crystal, symmetry, case, experiment, functional, remark, result
LuReNiAl, F-43m, -, -, PBE, -, average DOS within approximately ±0.2 eV of the Fermi level 0.800 states/eV per atom
NaCuCl₂, R-3m, -, -, r²SCAN+rVV10, -, average electron effective mass 0.35 m0
Ca₃ReH₇, P6₃/mmc, -, -, PBEsol, -, lattice parameter a 5.150 Å; cell length c 12.08 Å; theoretical density 3.752 g/cc; ⟨dNN⟩ 1.964 Å
Mn₂SeTe, P-6m2, "biaxially strained by +1% in the (11-20) plane, cell otherwise fixed", -, BLYP, -, largest on-site spin moment 3.960 μ_B
CdSnF₆, R-3, biaxially strained by +4.5% in the (0001) plane, -, LDA, doubtful: it relaxed to a cell whose proportions differ from the given one's by over 8%, E(ε) − E(0) 5.563 meV per atom; average in-plane stress (tensile positive) 1.437 GPa
Hf₃W₃Ga₂, R32, biaxially strained by +0.5% in the (0001) plane, -, PBE, -, average DOS within approximately ±0.2 eV of the Fermi level 1.029 states/eV per atom; E(ε) − E(0) 0.515 meV per atom; average in-plane stress (tensile positive) 1.101 GPa
VRuSi, P31m, in the WRuSi lattice, -, r²SCAN+rVV10, "doubtful: the average over energy may be far from the value at the Fermi level itself, and can even change the other way", average DOS within approximately ±0.2 eV of the Fermi level 0.717 states/eV per atom
LiNbCl6, R-3, -, -, LDA, -, calculated direct band gap 2.076 eV
ScNbO₄ (scandium niobate), Pmn2₁, -, "ScNbO4 (monoclinic wolframite-type, P2/c): band gap = 4.8 eV (powder, UV-vis diffuse reflectance)", r²SCAN0, -, calculated direct band gap 5.009 eV
Pd₂Si (palladium silicide), P6₃/mmc, external pressure of 6 GPa, -, r²SCAN, -, average DOS within approximately ±0.2 eV of the Fermi level 0.412 states/eV per atom
paraelectric lithium niobate, -, -, volume = 10.29 Å³/atom (diffraction), r²SCAN, -, mean atomic volume 10.6 A^3/atom
orthorhombic silver aluminate, -, biaxially strained by +1.2% in the (010) plane, -, HSE06@PBE, -, calculated direct band gap 2.542 eV
WNi₂Al, Fm-3m, -, -, EAM (force field), -, shear modulus (VRH average) 48.48 GPa; Young's modulus E in the Hill approximation 131.4 GPa; elastic stiffness constant C11 183.0 GPa; elastic stiffness constant C12 135.6 GPa; elastic stiffness constant C44 78.02 GPa; Poisson's ratio from the Hill-averaged bulk and shear moduli 0.355
HfVN₂F₂, Pm, -, -, PBEsol, -, magnetization M 0.17 Bohr magnetons per atom
ReMoO₆, P6/mmm, biaxially strained by +2% in the (10-10) plane, -, PET-MAD-S 1.6 (machine-learned potential), -, E(ε) − E(0) 15.24 meV per atom; average in-plane stress (tensile positive) 8.096 GPa
VCoSi, Pnma, "biaxially strained by +3% in the (001) plane, cell otherwise fixed", -, PBEsol, -, E(ε) − E(0) 31.35 meV per atom; average in-plane stress (tensile positive) 13.33 GPa